Calculated properties

Calculations on PbSnSe2 (11-20) (R-3m, no. 166) (4.3 Å thick film) with HSEsol yield a calculated E_gap of 1.7 eV.
With PW91, we obtain for HfSi (10-10) (P6_3/mmc, no. 194) (15.9 Å thick film) a calculated E_gap of 0.0 eV.
Calculations on CaCd2C3N6 (C2/m) with SCAN yield a calculated E_gap of 3.0 eV.
Calculations on rock-salt NaF (001) (11.3 Å thick film) with HSE06@PBE yield a calculated E_gap of 7.9 eV. Experimentally, bulk NaF (Fm-3m) has a band gap of 11.5 eV.
Calculations on a sheet of MoSeTe (P-3m1) (4 layers) with PBE+D2 yield a calculated E_gap of 0.4 eV.
With r2SCAN+rVV10, we obtain for AlBN2 (Pmc2_1, no. 26) a calculated E_gap of 4.7 eV.
With HSE06+D3(BJ), we obtain for K5AuAs2 (P6_3/mmc, no. 194) a calculated E_gap of 1.1 eV.
With PBE, we obtain for tetragonal SrTiO3 (I4/mcm, no. 140) a calculated E_gap of 1.9 eV. Measurements on SrTiO3 (I4/mcm) find a band gap of 3.22 eV (perovskite, single crystal, 8 K, photoluminescence).
With B3LYP, we obtain for ZnCdTe2 (P-4m2, no. 115) a calculated E_gap of 1.9 eV.
With MS2, we obtain for C (Fd-3m) a calculated E_gap of 4.8 eV. In the lab, it shows a band gap of 5.3 eV (diamond, 298 K).
Calculations on PtPdSi (100) (I-4m2, no. 119) (6.0 Å thick film) with r2SCAN yield a calculated E_gap of 0.0 eV.
With revTPSS, we obtain for Yb4SO3 (Pm-3m, no. 221) (remark: 4f levels left out) a calculated E_gap of 2.6 eV.